{"compound": "Nb4GaSiN2", "space_group": "P-6m2", "method": "HSE06", "remark": "doubtful: it includes the strain energy of another functional's geometry", "energy of formation [eV per atom]": -0.77}
{"compound": "Bi2Te3-type In2Te3", "system": "[0001] axis strained uniaxially by -1.2%", "method": "HSEsol", "density of states within about 0.2 eV of the Fermi level [states/eV per atom]": 0.175}
{"compound": "ordered Sc2Si1.5Ge0.5O7", "space_group": "Pm", "method": "MACE-MPA-0 (machine-learned potential)", "shear modulus (Hill average) [GPa]": 61.94, "Young's modulus (Hill average) [GPa]": 156.6, "Poisson's ratio (Hill average)": 0.264, "longitudinal speed of sound in a polycrystal [km/s]": 7.367, "transverse speed of sound in a polycrystal [km/s]": 4.171, "elastic Debye temperature [K]": 605.1}
{"compound": "CaMg2CdO4", "space_group": "Cmmm", "system": "-1.5% isotropic strain within the (001) plane", "method": "HSE06", "computed smallest direct gap [eV]": 4.572}
{"compound": "Rb3ClBr2", "space_group": "P-3m1", "system": "at the lattice parameters of Cs3ClBr2", "method": "HSE06", "lowest optical phonon at the zone centre (negative if imaginary) [cm⁻¹]": 28.29}
{"compound": "ordered BeSiP0.5Sb1.5", "space_group": "C2", "method": "WC", "energy of formation [eV per atom]": -0.01}
{"compound": "CuCrO2", "space_group": "Cmcm", "system": "[100] axis strained uniaxially by -1.5%", "method": "PBEsol", "lattice constant a [Å]": 2.914, "lattice constant b [Å]": 4.935, "lattice constant c [Å]": 11.54, "density [g/cm³]": 5.908, "mean distance to the nearest neighbour [Å]": 1.868, "shortest distance from Cu to its first shell of neighbours [Å]": 1.837}
{"compound": "Ba2SrGa2", "space_group": "P-3m1", "method": "HISS+SOC", "density of states within about 0.2 eV of the Fermi level [states/eV per atom]": 0.448}
{"compound": "V3S5Se", "space_group": "P3m1", "method": "PBEsol", "remark": "doubtful: it includes the strain energy of another functional's geometry", "energy of formation [eV per atom]": -0.99}
{"compound": "LaTaGe", "space_group": "P4/nmm", "method": "r²SCAN", "resistivity from phonons at 300 K (in the basal plane) [μΩ cm]": 37.48, "resistivity from phonons at 300 K (along c) [μΩ cm]": 101.6, "electron-phonon coupling constant λ": 0.410, "electrons' mean free path at 300 K [nm]": 5.492}
{"compound": "ordered Ba0.5Ca0.5S", "space_group": "R-3m", "system": "+1.6% isotropic strain within the (0001) plane", "method": "HSE06", "lattice constant a [Å]": 4.341, "lattice constant c [Å]": 20.82, "density [g/cm³]": 3.542, "mean distance to the nearest neighbour [Å]": 3.001, "shortest distance from Ca to its first shell of neighbours [Å]": 2.949, "longest distance from Ca to its first shell of neighbours [Å]": 2.949}
{"compound": "AgAsSe", "space_group": "P-3m1", "method": "PBEsol", "computed band gap [eV]": 0.00}
{"compound": "MgIn2SeS3", "space_group": "P1", "method": "LDA", "computed band gap [eV]": 1.54}
{"compound": "CV2", "space_group": "P-3m1", "system": "[0001] axis strained uniaxially by +2%", "method": "HSE06", "remark": "without LO-TO splitting", "top optical phonon [cm⁻¹]": 699}
{"compound": "Na2NiO2", "space_group": "R-3m", "method": "PBEsol", "elastic constant C13 [GPa]": 6.49, "elastic constant C33 [GPa]": 53.14, "elastic constant C44 [GPa]": 1.16, "largest spin moment on one atom [μB]": 1.002, "Poisson's ratio (Hill average)": 0.396}
{"compound": "WC-type MoP", "experimental value": "band gap 0 eV (a metal, no gap)", "method": "SCAN+rVV10", "computed band gap [eV]": 0.00}
{"compound": "Si3N", "space_group": "P6322", "method": "r²SCAN", "lowest optical phonon at the zone centre (negative if imaginary) [cm⁻¹]": -503.6}
{"compound": "Ti4ZrN4", "space_group": "I4/m", "system": "on the lattice of Hf4ZrN4", "method": "TM", "density of states within about 0.2 eV of the Fermi level [states/eV per atom]": 0.562}
{"compound": "ordered Hf0.25Zr0.75O2", "space_group": "P2/m", "method": "GAM", "volume [Å³ per atom]": 13.0}
{"compound": "HfScCu", "space_group": "P4/nmm", "method": "MACE-MPA-0 (machine-learned potential)", "volume [Å³ per atom]": 19.4}
{"compound": "ordered Hg0.25Zn0.75S", "space_group": "Cm", "system": "P = 1.5 GPa", "method": "PBEsol", "volume [Å³ per atom]": 20.2}
{"compound": "MgZnAl", "space_group": "I4mm", "method": "PET-MAD-S 1.6 (machine-learned potential)", "lowest optical phonon at the zone centre (negative if imaginary) [cm⁻¹]": 132.0}
{"compound": "Ca2N2H", "space_group": "C2/c", "method": "MVS", "density of states within about 0.2 eV of the Fermi level [states/eV per atom]": 0.297}
{"compound": "Al4NAs2Bi", "space_group": "I-4", "method": "HSE06", "energy of formation [eV per atom]": -0.44}
{"compound": "RuMoCN", "space_group": "Amm2", "method": "PET-OMat-S (machine-learned potential)", "volume [Å³ per atom]": 10.2}
{"compound": "CuAl4Si", "space_group": "R-3m", "method": "r²SCAN", "volume [Å³ per atom]": 16.7}
{"compound": "chalcopyrite MgSiAs2", "space_group": "I-42d", "system": "+3% isotropic strain within the (001) plane", "method": "LDA", "energy relative to the unstrained cell [meV/atom]": 7.631, "mean in-plane stress, positive in tension [GPa]": 1.739}
{"compound": "TiCoRuCu", "space_group": "F-43m", "method": "HSE06", "energy of formation [eV per atom]": -0.18}
{"compound": "ordered CdTe0.25S0.75", "space_group": "P-43m", "method": "PET-OMAD-S (machine-learned potential)", "volume [Å³ per atom]": 26.9}
{"compound": "Ag2HgSiS2Se2", "space_group": "Fmm2", "method": "HSE06", "energy of formation [eV per atom]": -0.39}
{"compound": "MoP2", "space_group": "Cmc2_1", "system": "+2% isotropic strain within the (100) plane", "method": "PBEsol", "density of states within about 0.2 eV of the Fermi level [states/eV per atom]": 0.165, "energy relative to the unstrained cell [meV/atom]": 14.44, "mean in-plane stress, positive in tension [GPa]": 7.800}
{"compound": "TiIrZnAl", "space_group": "F-43m", "method": "PBEsol", "hole mass (harmonic mean over directions) [m_e]": 0.657, "shear modulus (Hill average) [GPa]": 51.01, "Young's modulus (Hill average) [GPa]": 140.1, "elastic constant C11 [GPa]": 200.1, "elastic constant C12 [GPa]": 176.6}